1. NdInOSe2 (P4/nmm): MACE-MPA-0 (machine-learned potential) volume 22.9 A^3/atom
2. Pd5Al3 intermetallic (Cmmm): DFT (r2SCAN) average DOS within approximately ±0.2 eV of the Fermi level 0.363 states/eV per atom
3. CaAl2Te4 (P4/nbm), +0.5% biaxial strain in the (001) plane: DFT-PBEsol (remark: doubtful) static k value 14.0
4. GaAlPSb (P3m1): DFT-PBEsol volume 24.2 A^3/atom
5. NbFeCoSi (F-43m): DFT (LDA) net magnetization 0.49 Bohr magnetons per atom
6. orthorhombic tridymite (SiO2) (C2221), at p = 3 GPa: r²SCAN-L volume 13.1 A^3/atom; vs measured: SiO2 (C2221) at ambient pressure: volume = 15.08 Å³/atom (diffraction)
7. ZrZn5Ga intermetallic (P4/mmm): hybrid DFT (HSE06) volume 17.6 A^3/atom
8. pyrite-type GeN2 (Pa-3), +0.5% biaxial strain in the (001) plane: r²SCAN+D3(BJ) lowest zone-center optical phonon frequency (negative if imaginary) 225.9 cm-1, ⟨ε∞⟩ 6.686, static refractive index n(0) averaged over directions 2.586
9. Rb3AuO (rubidium gold oxide) (Pm-3m), at the lattice parameters of K3AuO: DFT-PBEsol average DOS within approximately ±0.2 eV of the Fermi level 0.442 states/eV per atom
10. AlPS4 (I-4): HSE06+BSE lowest direct exciton binding energy 0.531 eV, refractive index n at 589 nm with electron-hole interaction 2.438
11. Si2SnGe (Cc), +1% uniaxial strain along [001]: HSEsol lowest zone-center optical phonon frequency (negative if imaginary) 79.47 cm-1
12. HfS3 (hafnium sulfide) (P21/m), applied [100]–[010] shear of +5.4%: r²SCAN+rVV10 E_strained − E_unstrained 7.047 meV per atom, shear stress 2.057 GPa
13. Mg2CdZn3Te6 (P3m1), +0.8% biaxial strain in the (0001) plane: DFT (r2SCAN) (remark: without LO-TO splitting) highest-frequency Γ mode without LO–TO splitting 285 cm-1
14. Y3AgZn2 (P4/mmm): WC average DOS within approximately ±0.4 eV of the Fermi level 0.877 states/eV per atom
15. RbScSe2 (P-3m1): PBEsol on HSE06 bands with spin–orbit coupling Tr(μh)/3 at room temperature 38.81 cm2/V·s, basal-plane hole mobility at room temperature 54.19 cm2/V·s, μh along c at room temperature 8.047 cm2/V·s
16. K2PoI6 (I4/m): PBEsol0 theoretical smallest direct gap 3.252 eV